Calculated properties

compound, symmetry, system, theory, remark, result, experiment
Mg4S7SeZn4, P3m1, -, DFT (PBEsol), -, incompressibility 65 GPa, -
CaLa2Hg3, P4/mmm, -, DFT (r2SCAN), -, V/N 28.7 Å³ per atom, -
cubic perovskite SrFeO3, Pm-3m, "+4.5% uniaxial strain along [001], other dimensions held", hybrid DFT (HSE06), -, magnetization M 0.80 μ_B/atom, "unstrained SrFeO3 (Pm-3m): saturation moment per atom = 0.7 μB (in a saturating field, 4 K, pulsed-field magnetization along [111])"
CuSnTa, P6_3/mmc, -, HISS, -, theoretical band gap Eg 0.00 eV, -
zinc-blende BeTe, -, +2.4% biaxial strain in the (110) plane, r²SCAN+D3(BJ), -, V/N 23.0 Å³ per atom, -
C2F4InLu3, Cm, -, PET-MAD-S 1.6 (machine-learned potential), -, modulus of rigidity (Hill average) 53.54 GPa; Young's modulus E in the Hill approximation 132.9 GPa; polycrystalline Poisson's ratio ν (Hill average) 0.241; longitudinal sound speed in the polycrystalline material 4.204 km s⁻¹; polycrystalline transverse sound velocity 2.455 km s⁻¹; Debye temperature from elastic constants 337.7 K, -
AsFeO4, I4_1md, -, PBEsol+SOC, -, electronic density of states near the Fermi level (within about 0.4 eV) 0.258 states/eV per atom; largest local magnetic moment (spin contribution) 0.866 μ_B; largest absolute orbital contribution to an atom's magnetic moment 0.022 μ_B, "AsFeO4 (P21/c): ordered moment = 4.01 μB (for Fe, 4.2 K, time-of-flight neutron powder diffraction)"
Ga3Ru4Zr, P4/mmm, -, DFT (PBEsol), -, electronic density of states near the Fermi level (within about 0.2 eV) 0.775 states/eV per atom; modulus of rigidity (Hill average) 93.87 GPa; Young's modulus E in the Hill approximation 246.4 GPa; C11 353.4 GPa; C12 133.2 GPa; C13 167.7 GPa, -
As2NbP2W, Cm, -, DFT (LDA), -, theoretical band gap Eg 0.00 eV, -
EuGe3Ni, I4mm, -, PBEsol+U, -, V/N 18.3 Å³ per atom, -
Al2Co3Tl, P4/mmm, -, DFT (LDA), -, incompressibility 183 GPa, -
GeSiTi2, P2/m, -, WC, -, electronic density of states near the Fermi level (within about 0.2 eV) 0.584 states/eV per atom; ⟨vF⟩ 3.559 10⁵ m/s, -
ScAu2Sb, P4/mmm, -, PET-OMAD-S (machine-learned potential), -, frequency of the lowest Γ-point optical mode (negative values denote imaginary frequencies) 30.17 cm-1, -
TlSrSCl, R3m, -, TASK, -, hole conductivity effective mass (directional harmonic mean) 1.078 m_0, -
GaNi2Y2, Immm, -0.75% biaxial strain in the (001) plane, DFT (r2SCAN), -, electronic density of states near the Fermi level (within about 0.2 eV) 0.640 states/eV per atom; strain energy 0.884 meV atom⁻¹; mean biaxial stress (tension positive) -1.042 GPa, -
AgBrI2Sr, C2, -, hybrid DFT (HSE06), -, effective mass of electrons 0.28 m_0, -
Mn7Pd, Fm-3m, -1% biaxial strain in the (001) plane, DFT (PBEsol), doubtful, electronic density of states near the Fermi level (within about 0.2 eV) 1.139 states/eV per atom; spin polarisation in the vicinity of the Fermi level 0.48 %; largest local magnetic moment (spin contribution) 1.900 μ_B; strain energy -34.73 meV atom⁻¹; mean biaxial stress (tension positive) -6.325 GPa, -
PbS2Zn, Pmn2_1, -, DFT (r2SCAN), -, effective mass of electrons 0.49 m_0, -
Ca2NaOP, P4/mmm, -, MACE-MPA-0+D3(BJ) (machine-learned potential), -, incompressibility 64 GPa, -
SrCu, R-3m, -, DFT (PBEsol), -, electronic density of states near the Fermi level (within about 0.2 eV) 0.560 states/eV per atom; ⟨vF⟩ 4.791 10⁵ m/s, -
NaSbSe2, R-3m, -0.75% biaxial strain in the (11-20) plane, hybrid DFT (HSE06), -, V/N 25.5 Å³ per atom, -
W2CrMo3, Amm2, -, DFT (PBEsol), -, electronic density of states near the Fermi level (within about 0.4 eV) 0.650 states/eV per atom; modulus of rigidity (Hill average) 132.7 GPa; Young's modulus E in the Hill approximation 345.5 GPa; highest Γ-point phonon frequency of the simulation cell 276.4 cm-1; excess enthalpy over a mechanical mixture of I4/mmm WCr2 and I4/mmm WMo2 32.43 meV atom⁻¹; polycrystalline Poisson's ratio ν (Hill average) 0.302, -
IrMgTiTl, F-43m, -, PBEsol+DMFT, -, highest long-lived on-site d-electron moment in the paramagnetic (PM) phase 0.000 μ_B; max. instantaneous d moment 1.647 μ_B, -
C2Co2LuY, Fmmm, -, hybrid DFT (HSE06), -, theoretical band gap Eg 0.00 eV, -
Ga2HgSe2, R-3m, -, DFT (PBEsol), doubtful: it relaxed to a cell whose proportions differ from the given one's by over 8%, V/N 26.2 Å³ per atom, -
B3N2P, Imm2, -1% biaxial strain in the (100) plane, DFT (r2SCAN), -, "theoretical direct gap Eg,dir 1.091 eV", -
MoS3SeTi, Cm, -, vdW-DF-cx+SOC, -, electronic density of states near the Fermi level (within about 0.2 eV) 0.580 states/eV per atom, -
Bi3Sb2Te, P-3m1, -, DFT (r2SCAN), -, V/N 32.6 Å³ per atom, -
Ac4BrClN2O2, Cm, -, DFT (PBEsol), -, V/N 23.2 Å³ per atom, -
InLaN, P4/nmm, -, DFT (r2SCAN), -, "direction-averaged ωp 4.129 eV; basal-plane Drude plasma energy ħω_p 5.013 eV; free-carrier plasma energy in the c direction 0.946 eV; bulk resistivity × MFP, directional mean 17.25 10⁻¹⁶ Ω m²; basal-plane ρλ 12.12 10⁻¹⁶ Ω m²; ρλ product along [001] 112.9 10⁻¹⁶ Ω m²", -
ZnO, F-43m, +1.5% uniaxial strain along [001], Tersoff (force field), -, strain energy 0.983 meV atom⁻¹; longitudinal stress in uniaxial tension (+) or compression (−) 1.901 GPa, -
Zr2CuAs4, P-4m2, -, hybrid DFT (HSE06), -, V/N 18.4 Å³ per atom, -